Simulation summary

Formula & Symmetry & Case & Theory & Remark & Result & observed \\
\hline
Zn3BeS4 & I-42m & temperature: 300, grain: 20 & r2SCAN meta-GGA & - & r2SCAN-BTE phonon thermal conductivity at room temperature, maximised over all directions 19.65 W/(m·K); isotope-pure κph at room temperature, averaged over directions (BTE, r2SCAN) 20.10 W/(m·K); relative weight of four-phonon processes in the scattering of heat-conducting phonons at room temperature (r2SCAN Boltzmann transport) 9.3 %; r2SCAN BTE mean free path Λ50 at 50% thermal conductivity accumulation at room temperature 249.1 nm; r2SCAN-BTE κl ∥ a at room temperature 18.51 W/(m·K); BTE-calculated b-direction phonon thermal conductivity κph at room temperature in r2SCAN 18.51 W/(m·K) & - \\
MnP-type tungsten phosphide & - & - & DFT (PBEsol) & - & mean atomic volume 14.3 A^3/atom & volume = 14.39 Å³/atom (diffraction) \\
BiCu3O6 & Cmmm & - & r2SCAN meta-GGA & - & formation energy -0.72 eV/atom & - \\
Y6TaO12 & R-3 & - & r2SCAN meta-GGA & - & mean atomic volume 13.5 A^3/atom & - \\
lead metaniobate & C2/c & - & r²SCAN+rVV10 & - & ρ 6.94 g/cc; energy relative to competing phases -25 meV atom⁻¹; cohesion energy 6.40 eV/atom & PbNb2O6 (phase not stated): density = 6.6 g/cm³ (298 K) \\
RbAlSi3O8 & P-1 & (010)-oriented surface & r2SCAN meta-GGA & - & specific surface energy 1.26 J/m^2 & - \\
ScInS3 & Cmc21 & - & Boltzmann equation in r²SCAN+rVV10 & - & ratio of coherence conductivity κc to total lattice thermal conductivity κL at room temperature (BTE with the r2SCAN functional) 2.24 %; κL anisotropy (max/min) at room temperature from the r²SCAN phonon BTE 6.01; κ_lat along the lowest-conductivity axis (T = 300 K, BTE, r²SCAN) 1.39 W/(m·K); mean relative phonon linewidth at room temperature (BTE, r2SCAN) 1.80 %; direction-averaged lattice thermal conductivity κL at room temperature from dispersion-corrected r2SCAN 5.23 W/(m·K) & - \\
BaMg2Sb2 & P-3m1 & - & r²SCAN's bands fitted to HSE06's (with spin-orbit coupling) & - & HSE06 band gap of the underlying bands, including spin–orbit coupling 1.14 eV & - \\
Sr2Zn3O5 & Amm2 & carriers: both & HSE06 with spin-orbit coupling where it matters, over all directions & - & CBM effective mass 0.35 m_e & - \\
monoclinic gallium(III) selenide & - & - & GLLB-SC & - & calculated minimum direct gap minus fundamental gap from GLLB-SC 0.00 eV & - \\
Mn3PdS6 & C2/m & temperature: 300 & Boltzmann equation in r²SCAN & without scattering by electrons or spins & κl,avg (300 K, phonon BTE, r2SCAN) 1.63 W/(m·K); κ_lat along the lowest-conductivity axis (T = 300 K, BTE, r²SCAN) 1.21 W/(m·K); κL anisotropy (max/min) at room temperature from the r²SCAN phonon BTE 1.91 & - \\
Ge8Te7S & R3m & - & r²SCAN+rVV10 & - & r2SCAN-BTE phonon thermal conductivity at room temperature, maximised over all directions 2.13 W/(m·K) & - \\
K2BeSnTe4 & I-42m & - & r2SCAN meta-GGA & - & r2SCAN-BTE phonon thermal conductivity at room temperature, maximised over all directions 2.07 W/(m·K) & - \\
RbPd4S2 & Cmmm & - & r2SCAN meta-GGA & - & mean atomic volume 19.8 A^3/atom & - \\
YFeCo3B & P6/mmm & - & r2SCAN meta-GGA & - & mean atomic volume 12.6 A^3/atom & - \\
ZnBeTe2 & I-42d & temperature: 300 & Boltzmann equation in r²SCAN+rVV10 & - & κl,avg (300 K, phonon BTE, r2SCAN) 16.71 W/(m·K); smallest principal value of the lattice thermal conductivity tensor at room temperature from r²SCAN with van der Waals interactions 15.88 W/(m·K); lattice thermal conductivity anisotropy κ_max/κ_min at room temperature (dispersion-corrected r2SCAN) 1.08; average frequency-normalised phonon broadening at room temperature from r2SCAN including dispersion interactions 0.5 %; ratio of coherence conductivity κc to total lattice thermal conductivity κL at room temperature (BTE with the r2SCAN functional) 0.86 % & - \\